DFT results

## In₃GaSe₃S (P3m1), (0001) plane strained biaxially by -1.5%
PBE+D3(BJ) results
lattice constant a: 3.870 Å
lattice constant c: 16.52 Å
density: 5.295 g/cm³
mean distance to the nearest neighbour: 2.571 Å
shortest distance from In to its first shell of neighbours: 2.532 Å
longest distance from In to its first shell of neighbours: 2.782 Å

## HgZn2SeTe2 (I-4m2)
PBEsol+D3(BJ) results
elastic constant C13: 46.29 GPa
elastic constant C33: 65.14 GPa
elastic constant C44: 22.10 GPa
Poisson's ratio (Hill average): 0.359
longitudinal speed of sound in a polycrystal: 3.378 km/s
transverse speed of sound in a polycrystal: 1.586 km/s

## Sn₃SSe₂ (Immm)
PET-MAD-S 1.6 (machine-learned potential) results
remark: without LO-TO splitting
highest zone-center phonon: 162 cm⁻¹

## TaPd (P4/nmm)
PBEsol results
calculated band gap: 0.00 eV

## vacancy-ordered double perovskite Rb2PtCl6 (Fm-3m)
MACE-MPA-0 (machine-learned potential) results
volume: 30.9 Å³ per atom
measured: volume 26.81 Å³/atom (diffraction)

## Sc2O3 (R-3c), -3% uniaxial strain along [1-100], other dimensions held
PBEsol results
energy relative to the unstrained cell: 10.98 meV/atom
uniaxial stress, positive in tension: -10.36 GPa

## BaCaHf₂O₆ (P4/mmm)
PBEsol results
remark: doubtful
hole mass (harmonic mean over directions): 1.237 m_e

## ordered Ga₀.₇₅Al₀.₂₅P (Amm2), (001) plane strained biaxially by +2%
PBE results
hole mass (harmonic mean over directions): 0.219 m_e
energy relative to the unstrained cell: 6.546 meV/atom
mean in-plane stress, positive in tension: 2.467 GPa

## NbCo2Ni (P4/mmm)
WC results
volume: 11.8 Å³ per atom

## MnFe₂Pd₃ (P4/mmm)
PET-OMat-S (machine-learned potential) results
remark: without LO-TO splitting
highest zone-center phonon: 232 cm⁻¹

## Sr₂TiFeO₆ (Fm-3m), cell parameters taken from Sr₂RuFeO₆
MACE-MPA-0 (machine-learned potential) results
bulk modulus: 132 GPa

## TiSi₃C₄ (P3m1)
MACE-MPA-0 (machine-learned potential) results
lowest optical phonon at the zone centre (negative if imaginary): 61.16 cm⁻¹